Calculated properties

Ti3Ta2NbRu6 [P4mm], Mo substituting for Ta (site 2 of 2), 1 in 4 by r2SCAN meta-GGA → substitution energy E_sub 1.3 eV
Rh4Pt5Zn [P4/mmm] by DFT-LDA → density of states within about 0.2 eV of the Fermi energy 1.516 states/eV per atom
CdCN₂ [R3̄m, No. 166], Fe incorporated on the Cd sublattice, 1/13 substitution by HSE06 hybrid DFT → calculated highest occupied to lowest unoccupied eigenvalue gap 3.030 eV, total spin magnetic moment of the cell 4 μB, max. atomic spin moment m_s 3.663 μB
(110) Ti₂La₂O₇ surface [C2/m, No. 12], film thickness 11.6 Å by vdW-DF2 → valence band maximum below the vacuum level 6.4 eV
GeSiN₂O [Cc, No. 9], Ga incorporated on the Si sublattice, doped with 25% gallium by HSE06 hybrid DFT → calculated largest E_g near the Fermi energy 3.852 eV, calculated highest occupied to lowest unoccupied eigenvalue gap 0.000 eV, total spin magnetic moment of the cell 1 μB, max. atomic spin moment m_s 0.216 μB
CrMn2Ni [P4/mmm], W substituting for Cr, 1 in 8 by GGA-PBEsol (remark: doubtful) → density of states within about 0.4 eV of the Fermi energy 1.018 states/eV per atom, total spin magnetic moment of the cell 33.78 μB, max. atomic spin moment m_s 2.492 μB
NiCu₂O₃ [Pmmn, No. 59] by HSEsol (remark: not the ground state; doubtful) → calculated band gap 1.3 eV
(001) PtVB surface [Cmcm, No. 63], film thickness 4.4 Å by r2SCAN meta-GGA → average nearest-neighbor distance ⟨d_NN⟩ 2.052 Å, extent of the slab's atomic coordinates along the surface normal 3.244 Å, shortest nearest-neighbor distance 1.692 Å
MgSeO4 [Pnma], Zn substituting for Mg, 1 in 8 by MACE-MPA-0 (machine-learned potential) → substitution energy E_sub 3.1 eV
Al₄NiPt₂Ru [I4/mmm, No. 139], neutral Ni-on-Ru antisite, 32-atom supercell, elemental reference states by SOGGA (remark: doubtful: it includes the strain energy of another functional's geometry) → defect formation energy 0.5 eV
(010) In₃AgAu₂YCa₂ surface [Amm2, No. 38], film thickness 20.3 Å by MACE-MPA-0 (machine-learned potential) → surface formation energy 0.8 J/m^2
HfFeMnSi₂ [I4̄m2, No. 119] by SevenNet-l3i5 (machine-learned potential) → min. optical phonon freq. at Γ (imag. as negative) 125.4 cm^-1
AlScGaIn₃P₆ [C2, No. 5] by HSE06 hybrid DFT → average nearest-neighbor distance around Al (CN = 4) 2.384 Å, average nearest-neighbor distance around Sc (CN = 4) 2.556 Å
In7P2As4Sb [Cm], Pb substituting for In (site 7 of 7), 1 in 21 by PET-OMAD-S (machine-learned potential) → substitution energy E_sub 1.1 eV
Ni₇Fe₅Mn₂ [P4/mmm, No. 123], Co incorporated on the Ni sublattice (site 1 of 4), doped with 14.3% cobalt by DFT-LDA → density of states within about 0.4 eV of the Fermi energy 1.223 states/eV per atom, spin polarisation near the Fermi level -1.60 %, total spin magnetic moment of the cell 16.21 μB, max. atomic spin moment m_s 2.389 μB
Au5Sn [R32], Ca substituting for Sn, 1 in 4 by r²SCAN+SOC (remark: doubtful) → substitution energy E_sub -2.1 eV
hexagonal MgB₂, Cr incorporated on the Mg sublattice, 1/8 substitution by PET-OMat-S (machine-learned potential) → substitution energy E_sub -0.6 eV
(001) In₂NiDy surface [Cmcm, No. 63], film thickness 7.4 Å by GGA-PBEsol → WF 4.0 eV
AgPd7 [C2/m] by EAM (force field) → average volume per atom 15 Å^3/atom
TiTaSi, (100) film, about 11 Å thick (on the ordered crystal's own axes) by HSE06 hybrid DFT → WF 4.1 eV
NbV2C [Cmcm], (010) surface, 4.4 Å film by r²SCAN+D3(BJ)-ATM → surface formation energy 3.3 J/m^2
Ge₈SiC [Imm2, No. 44], As incorporated on the Si sublattice, 1/5 substitution by r2SCAN meta-GGA → density of states within about 0.4 eV of the Fermi energy 0.105 states/eV per atom
AlPt₄La₂Ge₃ [P4̄m2, No. 115] by r2SCAN meta-GGA → unit cell dimension a 4.360 Å, c-axis length 10.21 Å
(010) In₂Zn₄Zr₃ surface [C2/m, No. 12], film thickness 4.4 Å by GGA-PBEsol → WF 4.3 eV
SnGe₅Te₆ [Pm, No. 6], C incorporated on the Ge sublattice (site 3 of 3), 1/10 substitution by r²SCAN50 (remark: doubtful: the step to a band edge, which was taken from another method's bands, may not hold here) → calculated largest E_g near the Fermi energy 2.107 eV, calculated highest occupied to lowest unoccupied eigenvalue gap 2.107 eV
Y3Al2 [P4/mbm], neutral H interstitial, 30-atom cell by vdW-DF2 → density of states within about 0.4 eV of the Fermi energy 1.191 states/eV per atom
V₂W₂S₅Te₃ [P3m1, No. 156], Nb incorporated on the W sublattice (next to 6 Te), 1/6 substitution by DFT-LDA → density of states within about 0.4 eV of the Fermi energy 0.543 states/eV per atom, spin polarisation near the Fermi level -6.61 %, total spin magnetic moment of the cell 3.134 μB, max. atomic spin moment m_s 0.469 μB
(112̄0) PdSrF₆ surface [R3̄m, No. 166], film thickness 7.3 Å by HISS → electron affinity (EA) 5.8 eV
TaSnO₃ [C2, No. 5] by GGA-PBEsol → average volume per atom 17 Å^3/atom [experimental value: TaSnO3 (Pm-3m): volume = 11.68 Å³/atom (diffraction)]
AlO [Immm, No. 71] by HSE06 hybrid DFT → calculated band gap 3.0 eV
Pd6AuIn8 [R-3] by r2SCAN meta-GGA → average volume per atom 20 Å^3/atom
RhTeBr [P21/m], sheet, 2 layers by EV93 → electron affinity (EA) 4.9 eV